Calculated properties

Crystal  Space group  Case  Method  Remark  Calculated energy gap [eV]  lab value
Sc₆InN₇  R3̄m  -  GGA-PBE  -  0.25  -
InSbSeTe2  -  sheet  HSE06@PBE  doubtful: the step to a band edge, which was taken from another method's bands, may not hold here  0.46  -
Rb₆GaAlO₆  Cm  -  LDA  -  2.22  -
SrLaScO₄  I4mm  with the lattice vectors of SrLaAlO₄  r²SCAN  -  3.50  -
SnI₄  P4̄3m  -  HSE  -  1.84  SnI4 (Pa-3): optical gap = 2.6 eV (film, UV-vis absorption)
ScNbO₄  Cmmm  +1.5% strain applied along the [100] axis  HSE  -  3.41  unstrained ScNbO4 (monoclinic wolframite-type, P2/c): band gap = 4.8 eV (powder, UV-vis diffuse reflectance)
W₂AlNi  Pmm2  pressure: 8 GPa  LDA  -  0.00  -
ordered Sn₀.₂₅Ge₀.₇₅  P3̄m1  (0001) plane strained biaxially by +1.6%  HSE  doubtful: the step to a band edge, which was taken from another method's bands, may not hold here  0.00  -
In₄TeSe₂S  P3m1  P3m1 chemical order, 12% hetero-pairs  PBE0  -  1.43  -
HfTi3NbN5  R3m  +1% biaxial strain in the (0001) plane, other dimensions held  LDA  -  0.00  -
PbHfO3  Imma  -  LDA  -  2.14  PbHfO3 (perovskite, Pbam): band gap = 3.4 eV (optical measurement)
Ca₃Ag₃PSb₂  P6̄  -  PBE+rVV10L  -  0.00  -
WMoO6  P21/m  +2% biaxial strain in the (001) plane, other dimensions held  GGA-PBE  -  1.61  -
K2TaBiO6  P4/mmm  on the lattice of K2TaNbO6  GGA-PBE  -  0.00  -
Hg₃S₂Se  C2  +2% (001) biaxial strain, out-of-plane dimension fixed  PBE+D3  -  1.06  -
rock salt LiCl  Fm3̄m  -  LAK  -  7.76  band gap = 9.4 eV (rock salt, mostly low-temperature values)
GaAl₂N₃  Immm  -  GW (G0W0 from PBE)  -  4.07  GaAl2N3 (alloy, P63mc): band gap = 4.87 eV (film, optical transmittance and reflectance)
Ta₂W₂CN₃  Cm  -  GGA-PBEsol  -  0.00  -
LiNbS3  R3c  -  r²SCAN  -  1.04  -
ordered Hf₀.₅Zr₀.₅O₂  P2₁/m  -  PBEsol0  -  6.61  -
PbCl₂  P4₂/mnm  -  HSE06@PBE  -  3.86  PbCl2 (orthorhombic, Pnma): band gap = 4.88 eV (298 K)
GaAlO₃  Cm  -  HSE06@PBE  -  4.96  GaAlO3 (alloy, R-3c): band gap = 6.45 eV (film, XPS energy-loss onset)
TiTaO4  P-421m  -2.25% biaxial strain in the (001) plane, other dimensions held  HSE  -  1.60  -
cubic perovskite MgTiO₃  -  pressure: 8 GPa  BLYP  -  1.82  MgTiO3 (R-3) at ambient pressure: band gap = 3.7 eV (298 K)
ordered Si₀.₅Ge₀.₅  Fm3̄m  with the lattice vectors of SiSn  revPBE  -  0.00  Si0.5Ge0.5 (alloy, amorphous): optical gap = 1.43 eV (film, hydrogenated a-Si,Ge:H, about 50 at.% Ge, magnetron sputtered, Tauc plot)
Sb₂S₃  C2/m  -  PBE+D3(BJ)  -  0.78  Sb2S3 (orthorhombic stibnite, Pnma): band gap = 1.7 eV (single crystal, optical absorption)
GaCl3  -  sheet  GGA-PBEsol  -  3.97  -
delta3-MoN  -  under uniaxial strain of -3% in the [0001] direction, other dimensions fixed  r²SCAN  -  0.00  unstrained MoN (hexagonal, ordered, P63mc): band gap = 0 eV (a metal, no gap)
AlNbN₂Br₂  Pm  (100) plane strained biaxially by +0.5%  PBE+D3(BJ)  -  1.09  -
Sb₂B₃N₅  R3m  +1% strain applied along the [0001] axis  LAK  -  0.00  -
B2 ScAl  -  (001) plane strained biaxially by -0.5%  GGA-PBEsol  -  0.00  -
In2GeHfO7  Cm  -  LAK  -  3.29  -